Calculated properties

HSEsol gives a neutral C interstitial in HfTa2Nb3N6 (P-6m2) (48-atom cell) a DOS within ~0.4 eV of EF of 0.164 states/eV per atom.
HISS predicts that a (101)-oriented film of Al4 Au1 Pd1 (approximately 14 Å thick, {111} in cubic notation) has a work function of 4.39 eV.
TM predicts that Co5 Ru4 (I4/mmm, no. 139) (remark: doubtful: it includes the strain energy of another functional's geometry) has a ΔHf of 0.19 eV/atom.
hybrid DFT (HSE06) gives a (10-10)-oriented Al2 C1 In1 surface (P63/mmc, no. 194) (thickness t = 5.4 Å) (remark: doubtful: it includes the strain energy of another functional's geometry) an E_surf of 0.95 J/m2.
DFT (PBEsol) gives a (110)-oriented Ir4 Ni1 Rh5 surface (P4/mmm, no. 123) (thickness t = 3.8 Å) an E_surf of 3.01 J/m2.
HSE03 predicts that Cu1 Hf6 Zn5 (Immm, no. 71) has a DOS within ~0.4 eV of EF of 0.505 states/eV per atom.
DFT (LDA) gives I replacing Se (I_Se) (site 3 of 5) in Mo3 Se7 Te1 V1 (Cm, no. 8) (1/28 substitution) (remark: doubtful: it includes the strain energy of another functional's geometry) an energy of substitution of 0.24 eV.
r²SCAN+rVV10 predicts that the neutral C interstitial (C_i) in Cu1 Pd1 (R-3m, no. 166) (palladium-rich, 32 atoms/cell) (remark: doubtful) has a ΔEf of 1.72 eV.
hybrid DFT (HSE06) gives an atomically thin sheet of Nb2 Ni1 S6 (C2/m, no. 12) (2-layer slab) a DOS within ~0.2 eV of EF of 0.091 states/eV per atom.
optPBE-vdW gives the (001) surface of SnNb2O6 (C2/c) (11.1 Å film) a CBM depth below vacuum of 4.51 eV.
DFT (PBEsol) predicts that a (100) film of KCuO2 (about 9 Å thick, with Rb for the outermost K) has an IP of 3.36 eV.
r²SCAN+rVV10 gives Cd replacing Cu (Cd_Cu) in Ba2 Cu1 Zn1 (P63/mmc, no. 194) (1/8 substitution) a DOS within ~0.4 eV of EF of 0.859 states/eV per atom.
DFT (LDA) gives a (101)-oriented Ir2 V1 surface (I41/amd, no. 141) (thickness t = 11.2 Å) (remark: doubtful) a work function of 4.52 eV.
HISS gives a (100)-oriented F7 Lu2 Tl1 surface (Cmmm, no. 65) (thickness t = 10.3 Å) an IP of 8.90 eV.
DFT (PBEsol) predicts that the (101) surface of Sc5RhAg4 (P4/mmm) (13.0 Å film) has an E_surf of 1.51 J/m2.
HSE12s gives a neutral Al monovacancy (V_Al) (site 2 of 2) in ordered LaIn0.2Al0.8 (P4/mmm, no. 123) (simulation box of 40 atoms) a DOS within ~0.4 eV of EF of 0.470 states/eV per atom.
DFT (PBEsol) predicts that a neutral In-on-Ba antisite (In_Ba) in Ba1 Cu2 In1 S4 (I-42m, no. 121) (simulation box of 32 atoms) (remark: doubtful: the average over energy may be far from the value at the Fermi level itself, and can even change the other way) has a DOS within ~0.4 eV of EF of 0.313 states/eV per atom.
vdW-DF-cx predicts that Mn2Cr3AlS8 (R-3m) has a largest on-site spin moment of 4.217 μ_B.
BEEF-vdW gives a (11-20)-oriented S1 Sc1 surface (P63/mmc, no. 194) (thickness t = 5.4 Å) a DOS within ~0.4 eV of EF of 0.673 states/eV per atom.
PET-OMat-S (machine-learned potential) predicts that a neutral Mg-on-Zr antisite (12-fold site) in MgZr6N (P-1) (24-atom cell, from the pure elements) has a ΔEf of 0.65 eV.
SCAN+rVV10 predicts that a (100)-oriented Co1 Mo2 Ni1 surface (I4/mmm, no. 139) (thickness t = 7.4 Å) (remark: doubtful: it includes the strain energy of another functional's geometry) has an E_surf of 3.11 J/m2.
DFT (PBEsol) gives Sb replacing Ge (Sb_Ge) in cristobalite-type GeO2 (P41212, no. 92) (1/8 substitution) an energy of substitution of 2.37 eV.
DFT (r2SCAN) predicts that Ca2 N2 Sr1 (P-3m1, no. 164) has a mean atomic volume of 18.5 Å3/atom.
hybrid DFT (HSE06) predicts that a (110)-oriented Ni1 Pd1 Sb1 surface (F-43m, no. 216) (thickness t = 8.3 Å) has a work function of 4.84 eV.
DFT (r2SCAN) gives a (11-20)-oriented Ni3 Si4 Ti2 surface (P-3m1, no. 164) (thickness t = 5.7 Å) a DOS within ~0.2 eV of EF of 0.514 states/eV per atom.
DFT (PBEsol) gives Ir2 Ni1 Ru3 (P3m1, no. 156) a DOS within ~0.2 eV of EF of 1.059 states/eV per atom, a Voigt–Reuss–Hill shear modulus of 160.8 GPa, a Young's modulus (Voigt–Reuss–Hill average) of 416.1 GPa, a C11 of 602.9 GPa, a C12 of 210.4 GPa and a C13 of 201.5 GPa.
PET-OMat-S (machine-learned potential) predicts that ZrNiCuAl (F-43m) (remark: without LO-TO splitting) has a highest Γ-point phonon frequency of 268 cm-1.
DFT (r2SCAN) gives Mn replacing Ti (Mn_Ti) in Al1 Ga1 Ti1 (I41/amd, no. 141) (1/8 substitution) a DOS within ~0.4 eV of EF of 0.401 states/eV per atom, a spin polarization near EF of 0.02 %, a net spin magnetisation per cell of 3.358 μ_B and a largest on-site spin moment of 3.550 μ_B.
DFT (PBEsol) gives Magnéli phase Ti6O11 (P-1, no. 2) a DOS within ~0.4 eV of EF of 0.520 states/eV per atom, a spin polarization near EF of 14.56 % and a largest on-site spin moment of 0.252 μ_B.
DFT (r2SCAN) gives Br1 F3 Rb1 Sb1 (P-1, no. 2) a mean atomic volume of 22.5 Å3/atom. In experiments on it, the volume is 22.29 Å³/atom (diffraction).
DFT (PBEsol) predicts that Ta replacing Nb (Ta_Nb) (12-fold site) in Nb5 Se4 (I4/m, no. 87) (1/15 substitution) has an energy of substitution of 0.22 eV.
HSE06+D3(BJ) gives Cl6 I1 Se6 W1 (P-1, no. 2) (remark: doubtful: the run may have ended in a false, metastable or unconverged electronic or spin state) a DOS within ~0.4 eV of EF of 0.292 states/eV per atom.